compound; symmetry; system; functional; remark; result; expt.
omeiite (OsAs2); Pnnm; -; PW91; -; cell volume per atom 17.4 Å^3/atom; volume = 16.66 Å³/atom (298 K, diffraction)
β-cristobalite silica; #122; -1% isotropic strain within the (001) plane; PBEsol; doubtful; "average κL at 300 K 12.02 W/mK; κL (⊥ c, 300 K) 12.43 W/mK; κph ∥ c at 300 K 11.20 W/mK; directionally averaged lattice thermal conductivity at 300 K without isotope scattering 12.04 W/mK"; "unstrained SiO2 (amorphous, fused quartz): thermal conductivity = 1.34 W/(m K); unstrained SiO2 (α): thermal conductivity = 6.8 W/(m K) (in the basal plane, 300 K), thermal conductivity = 12 W/(m K) (along c, 300 K)"
layered LCO; #166; -; PBE; -; calculated E_gap 1.02 eV; -
MgCdSe2; P3m1; -; PBEsol; without LO-TO splitting; highest phonon wavenumber at q = 0 (without LO–TO splitting) 270 1/cm; -
Al2GaScN4; #111; +2.4% isotropic strain within the (001) plane; MACE-MPA-0 (machine-learned potential); -; cell volume per atom 12.1 Å^3/atom; -
zinc blende SiGe; -; at a pressure of 0.5 GPa; GW (G₀W₀@PBE); -; calculated direct band gap 2.294 eV; -
6H-silicon carbide; #186; initialized in form 2 of P63mc; PBEsol; -; cell volume per atom 10.3 Å^3/atom; volume = 10.36 Å³/atom (6-layer polytype, diffraction)
CsCl-type IrGa; Pm-3m; on the lattice of IrAl; PET-OMAD-S (machine-learned potential); without LO-TO splitting; highest phonon wavenumber at q = 0 (without LO–TO splitting) 195 1/cm; -
BPSe4; #82; -; r²SCAN; -; calculated direct band gap 1.826 eV; -
WMoAgAl5; P4/mmm; -; PBEsol; -; "mass density 7.150 g/cc; mean NN distance 2.717 Å; unit-cell parameter a 3.842 Å; unit-cell parameter c 8.223 Å; mean bond length between the Ag site and its 12 nearest neighbours 2.755 Å"; -
ZrS; P-6m2; on the lattice of TiS; optB88-vdW; -; "N(E) within ~0.2 eV of EF 0.196 states/eV per atom; mean Fermi speed 2.844 10⁵ m/s"; -
CsNaF2; P4/mmm; -; PBE; doubtful: the cell and its end members may not have kept one structure; mixing energy relative to CsF and NaF in the Fm-3m structure 219.0 meV atom⁻¹; -